Simulation summary

1. ZrCo5 [F-43m, #216]: r2SCAN magnetic moment 1.28 μB/atom
2. plutonium(III) oxysulfide [P-3m1, #164]: PBEsol+U+SOC magnetic moment 1.83 μB/atom
3. W3MoO12 [I4mm], -1% biaxial strain in the (110) plane: HSE06 theoretical band gap 1.47 eV
4. americium disulfide [P2_1/m, #11]: r2SCAN (remark: not the ground state) density of states within about 0.4 eV of the Fermi level 0.996 states/eV per atom, largest spin moment on one atom 5.931 μB
5. Co2Pd2Fe3 [I4mm, #107]: HSE06 theoretical band gap 0.00 eV
6. MoPt5 [P4/mmm, #123]: PBEsol volume 15.0 Å³/atom
7. TaTiCoIn [P4mm, #99]: PBEsol+SOC theoretical band gap 0.00 eV
8. K2NiF4-type dicalcium silicate: LDA volume 10.3 Å³/atom [measured: Ca2SiO4 (P21/c): volume = 12.32 Å³/atom (diffraction)]
9. titanium phosphide [Fm-3m, #225]: GAM volume 14.6 Å³/atom
10. Zn3GeS4 [Pmm2, #25]: r²SCAN+rVV10 volume 21.2 Å³/atom
11. Pt3Se4 [R-3m, #166]: rev-vdW-DF2 theoretical band gap 0.00 eV
12. Ta3Rh3Cu4 [P3m1, #156]: MACE-MPA-0 (machine-learned potential) (remark: without LO-TO splitting) highest zone-center phonon 191 cm-1
13. ScV2O6 [C2/m, #12]: BEEF-vdW (remark: doubtful: it includes the strain energy of another functional's geometry) formation energy -2.72 eV/atom
14. KBiZr2O6 [R3, #146]: LDA theoretical smallest direct gap 3.571 eV
15. Ba2In6Cd [P-3m1, #164]: PBEsol+SOC density of states within about 0.2 eV of the Fermi level 0.522 states/eV per atom
16. HfTi2Ta2N5 [R-3m], on the lattice of HfTi2Mo2N5: AM05+SOC theoretical band gap 0.00 eV
17. C32H26P2O4 [P-1, #2]: r²SCAN+D3(BJ) (remark: without LO-TO splitting) highest zone-center phonon 3236 cm-1
18. copper indium telluride [Pmn2_1, #31], +1.5% (001) biaxial strain: PET-OMAD-S (machine-learned potential) energy relative to the unstrained cell 1.620 meV/atom, mean in-plane stress, positive in tension 0.596 GPa
19. K2ScTlCl6 [R3, #146], R3 configuration, 30% heteroatomic pairs: HSE06 theoretical band gap 5.03 eV
20. Sn3SSe5 [Cm, #8]: rev-vdW-DF2 (remark: doubtful) electron effective mass 0.28 m_e
21. NbRu2RhAl2 [P4mm]: r²SCAN+rVV10 theoretical band gap 0.00 eV
22. NaCdF3 [Pm-3m, #221]: PBEsol formation energy -2.23 eV/atom
23. ordered CdSnSe1.5Te0.5 [P4mm, #99]: HSE06 theoretical band gap 0.00 eV
24. Hf3FeCo2 [P4/mmm]: PBEsol+SOC density of states within about 0.2 eV of the Fermi level 0.891 states/eV per atom, largest spin moment on one atom 0.562 μB, largest orbital moment on one atom, in size 0.034 μB